Computed values

compound; space group; system; measured; functional; remark; result
AsLaPd6; No. 123; -; -; DFT (PBEsol); -; "elastic constant C33 183.0 GPa; elastic constant C44 52.89 GPa; Poisson's ratio (Hill average) 0.397; longitudinal speed of sound in a polycrystal 4.217 km/s; transverse speed of sound in a polycrystal 1.742 km/s; elastic Debye temperature 231.1 K"
Ge2H2S3; No. 148; -1.5% biaxial strain in the (0001) plane; -; GW (G0W0@r2SCAN); -; calculated smallest direct gap 4.669 eV
C6H14As4O4Te2; P-1; -; -; SOGGA11; doubtful; hole mass (harmonic mean over directions) 2.028 m_e
CoRu5Ta2; No. 123; -1.5% biaxial strain in the (100) plane; -; DFT (r2SCAN); -; "lattice constant c 7.526 Å; density 13.77 g/cm³; mean distance to the nearest neighbour 2.652 Å; shortest distance from Ru to its first shell of neighbours 2.632 Å; longest distance from Ru to its first shell of neighbours 2.754 Å; strain normal to the (100) plane 1.843 %"
Au5Si; No. 38; -; -; DFT (PBEsol); -; formation energy 0.1 eV/atom
hexagonal close-packed lutecium; -; +1.5% uniaxial strain along [11-20]; unstrained Lu (P63/mmc): volume 29.50 Å³/atom (diffraction); hybrid DFT (HSE06); -; volume 31 Å³/atom
Al6Nb; No. 12; +0.8% uniaxial strain along [001]; -; hybrid DFT (HSE06); -; calculated band gap 0.0 eV
Cu6TaTe8V; No. 115; +3% biaxial strain in the (110) plane, other dimensions held; -; MS2; -; calculated smallest direct gap 1.019 eV
Cu2PtSc; No. 123; -; -; hybrid DFT (HSE06); -; volume 15 Å³/atom
CCdMnSc2; No. 123; -; -; DFT (r2SCAN); "not the ground state; doubtful; without LO-TO splitting"; highest zone-center phonon 695 cm-1
AsISr2; No. 166; -; -; DFT (r2SCAN); -; "hole mass (harmonic mean over directions) 0.727 m_e; shear modulus (Hill average) 18.47 GPa; Young's modulus (Hill average) 45.72 GPa; elastic constant C11 60.16 GPa; elastic constant C12 16.52 GPa"
Ga2Ru; No. 70; +0.5% biaxial strain in the (001) plane; unstrained Ga2Ru (Fddd): band gap 0.42 eV (thermal gap); hybrid DFT (HSE06); -; calculated band gap 0.6 eV
α-Al4C4Si; -; -3% biaxial strain in the (0001) plane; unstrained Al4C4Si (hexagonal wurtzite-type Al4C4Si, P63mc): smallest direct gap 3.2 eV (phase modulated spectroscopic ellipsometry); hybrid DFT (HSE06); -; "calculated smallest direct gap 2.699 eV; hole mass (harmonic mean over directions) 0.966 m_e; energy relative to the unstrained cell 33.58 meV/atom; mean in-plane stress, positive in tension -17.02 GPa"
Co6Fe2NiSc3; No. 166; -; -; DFT (r2SCAN); -; "density of states within about 0.4 eV of the Fermi level 0.921 states/eV per atom; spin polarisation near the Fermi level -59.70 %; largest spin moment on one atom 2.732 μB"
L12 Fe3Ga; No. 221; spins parallel; Fe3Ga (Pm-3m): volume 12.45 Å³/atom (diffraction); SOGGA; -; volume 12 Å³/atom
GaNaSb; No. 12; -; -; DFT (PBEsol); without LO-TO splitting; highest zone-center phonon 228 cm-1
C6H8N2O2Se; P21/c; on the lattice of C6H8N2O2S; -; rVV10; -; electron effective mass 1.32 m_e
Sn4HgS5; R-3m; -; -; DFT (PBEsol); -; formation energy -0.4 eV/atom
PbZrO3; Amm2; -; -; EV93; -; hole mass (harmonic mean over directions) 0.656 m_e
GaRhTe8V3; No. 160; -; -; SevenNet-0 (machine-learned potential); -; "elastic constant C44 8.76 GPa; Poisson's ratio (Hill average) 0.304; longitudinal speed of sound in a polycrystal 2.429 km/s; transverse speed of sound in a polycrystal 1.290 km/s; elastic Debye temperature 144.8 K"
Co2Cu4Pt; No. 44; -; -; hybrid DFT (HSE06); -; magnetic moment 0.7 μB/atom
rhombohedral elemental bismuth; No. 166; +0.75% uniaxial strain along [11-20]; -; hybrid DFT (HSE06); doubtful: the k-mesh, or the interpolation on it, may be too coarse; density of states within about 0.2 eV of the Fermi level 0.046 states/eV per atom
AlCo2Cu2Rh; No. 44; -; -; HSEsol; -; "density of states within about 0.2 eV of the Fermi level 0.260 states/eV per atom; spin polarisation near the Fermi level -12.11 %; largest spin moment on one atom 2.168 μB"
Ag3H2S; No. 71; -; -; SevenNet-l3i5 (machine-learned potential); "doubtful: it relaxed to a cell whose proportions differ from the given one's by over 8%; without LO-TO splitting"; highest zone-center phonon 770 cm-1